Simulation summary

When AlN (F-43m) is measured, the highest zone-centre phonon is 646 cm⁻¹ (film, infrared spectroscopic ellipsometry). r²SCAN+D4 gives wurtzite AlN (space group P63mc, hexagonal) (remark: without LO-TO splitting) a highest phonon wavenumber at q = 0 (without LO–TO splitting) of 746 1/cm.

BLYP gives B2 RuAl (space group Pm-3m) (+2.4% uniaxial strain along [110]) (remark: without LO-TO splitting) a highest phonon wavenumber at q = 0 (without LO–TO splitting) of 286 1/cm.

LDA gives a sheet of CuI (remark: without LO-TO splitting) a highest phonon wavenumber at q = 0 (without LO–TO splitting) of 196 1/cm.

GFN1-xTB (tight binding) predicts that In4AlP5 (space group R3m) (remark: without LO-TO splitting) has a highest phonon wavenumber at q = 0 (without LO–TO splitting) of 370 1/cm.

GFN1-xTB (tight binding) gives GaB3N3As (space group Pmm2, orthorhombic) (remark: without LO-TO splitting) a highest phonon wavenumber at q = 0 (without LO–TO splitting) of 1166 1/cm.

r2SCAN gives an ultrathin sheet of WSSe (in-plane strain: -1%, biaxial) (remark: without LO-TO splitting) a highest phonon wavenumber at q = 0 (without LO–TO splitting) of 423 1/cm.

MACE-MPA-0 (machine-learned potential) predicts that W2TiRuO8 (space group Cm, monoclinic) (remark: without LO-TO splitting) has a highest phonon wavenumber at q = 0 (without LO–TO splitting) of 604 1/cm.

PBEsol predicts that YScGaN3 (space group I4mm, tetragonal) (remark: without LO-TO splitting) has a highest phonon wavenumber at q = 0 (without LO–TO splitting) of 599 1/cm.

When C (diamond, Fd-3m) at ambient pressure is measured, the highest zone-centre phonon is 1332 cm⁻¹ (single crystal, T2g, Raman). PBEsol predicts that C (space group Fd-3m) (at 4 GPa) (remark: without LO-TO splitting) has a highest phonon wavenumber at q = 0 (without LO–TO splitting) of 1316 1/cm.

In experiments on unstrained CuInS2 (I-42d), the highest zone-centre phonon is 328 cm⁻¹ (infrared spectroscopy). PET-OMAD-S (machine-learned potential) predicts that CuAu-type CuInS2 ([100] axis strained by +2%, remaining dimensions unchanged) (remark: without LO-TO splitting) has a highest phonon wavenumber at q = 0 (without LO–TO splitting) of 288 1/cm.

PBE gives CuPt-ordered Ga2PAs (space group R3m) (-1.5% uniaxial strain along [0001]) (remark: without LO-TO splitting) a highest phonon wavenumber at q = 0 (without LO–TO splitting) of 346 1/cm.

PBEsol gives TlGeI3 (space group R3m, rhombohedral) (remark: without LO-TO splitting) a highest phonon wavenumber at q = 0 (without LO–TO splitting) of 102 1/cm.

SevenNet-l3i5 (machine-learned potential) predicts that Sr2HfNbO6 (space group P4/mmm, tetragonal) (remark: without LO-TO splitting) has a highest phonon wavenumber at q = 0 (without LO–TO splitting) of 703 1/cm.

PET-MAD-S 1.6 (machine-learned potential) predicts that ZnGeCS (space group Pmm2, orthorhombic) (remark: without LO-TO splitting) has a highest phonon wavenumber at q = 0 (without LO–TO splitting) of 713 1/cm.

PBE gives a sheet of MoS2 (-1.6% biaxial strain in its plane) (remark: without LO-TO splitting) a highest phonon wavenumber at q = 0 (without LO–TO splitting) of 469 1/cm.

PET-MAD-S 1.6 (machine-learned potential) gives Au3Pb (space group Pmmn) (remark: without LO-TO splitting) a highest phonon wavenumber at q = 0 (without LO–TO splitting) of 133 1/cm.

PBEsol gives HfWAl (space group P-6m2, hexagonal) (remark: without LO-TO splitting) a highest phonon wavenumber at q = 0 (without LO–TO splitting) of 237 1/cm.

PBE gives In3GaP4 (space group P-43m, cubic) (remark: without LO-TO splitting) a highest phonon wavenumber at q = 0 (without LO–TO splitting) of 317 1/cm.

In experiments on BeTe (F-43m), the highest zone-centre phonon is 461 cm⁻¹ (film, Raman scattering). PBEsol predicts that wurtzite BeTe (space group P63mc, hexagonal) ((0001)-plane biaxial strain: -2.25%, cell clamped out of plane) (remark: without LO-TO splitting) has a highest phonon wavenumber at q = 0 (without LO–TO splitting) of 532 1/cm.

PBE predicts that β′-AuZn (remark: without LO-TO splitting) has a highest phonon wavenumber at q = 0 (without LO–TO splitting) of 129 1/cm.

MACE-MPA-0 (machine-learned potential) predicts that Cd2HgS2Se (space group P3m1, trigonal) (remark: without LO-TO splitting) has a highest phonon wavenumber at q = 0 (without LO–TO splitting) of 261 1/cm.

PET-MAD-S 1.6 (machine-learned potential) gives SrCu4CTe (space group R3m, rhombohedral) (remark: without LO-TO splitting) a highest phonon wavenumber at q = 0 (without LO–TO splitting) of 552 1/cm.

PBE gives Sn3SSe2 (space group Immm, orthorhombic) (remark: without LO-TO splitting) a highest phonon wavenumber at q = 0 (without LO–TO splitting) of 163 1/cm.

PET-OMat-S (machine-learned potential) predicts that MnFe2CoPd2 (space group P2/m, monoclinic) (remark: without LO-TO splitting) has a highest phonon wavenumber at q = 0 (without LO–TO splitting) of 252 1/cm.

LDA gives CrNbS4 (space group P-6m2, hexagonal) (at 8 GPa) (remark: doubtful; without LO-TO splitting) a highest phonon wavenumber at q = 0 (without LO–TO splitting) of 484 1/cm.

PBEsol gives rutile NiF2 (space group P42/mnm) (remark: without LO-TO splitting) a highest phonon wavenumber at q = 0 (without LO–TO splitting) of 494 1/cm.

LDA gives Al4PAs3 (space group R3m, rhombohedral) (remark: without LO-TO splitting) a highest phonon wavenumber at q = 0 (without LO–TO splitting) of 440 1/cm.

PBE+D3(BJ) predicts that InGaS2 (space group P-3m1, trigonal) (remark: without LO-TO splitting) has a highest phonon wavenumber at q = 0 (without LO–TO splitting) of 323 1/cm.

PET-MAD-S 1.6 (machine-learned potential) gives rock-salt TiN (space group Fm-3m, cubic) (uniaxial strain ε = +0.75% along [111]) (remark: without LO-TO splitting) a highest phonon wavenumber at q = 0 (without LO–TO splitting) of 529 1/cm.

PBEsol gives Sc4GaN5 (space group Immm, orthorhombic) (remark: without LO-TO splitting) a highest phonon wavenumber at q = 0 (without LO–TO splitting) of 658 1/cm.

MACE-MPA-0 (machine-learned potential) gives Zn6S5Te (space group P3m1, trigonal) (remark: without LO-TO splitting) a highest phonon wavenumber at q = 0 (without LO–TO splitting) of 314 1/cm.

PBEsol gives WMo2C3 (space group P-6m2, hexagonal) (at 9 GPa) (remark: without LO-TO splitting) a highest phonon wavenumber at q = 0 (without LO–TO splitting) of 751 1/cm.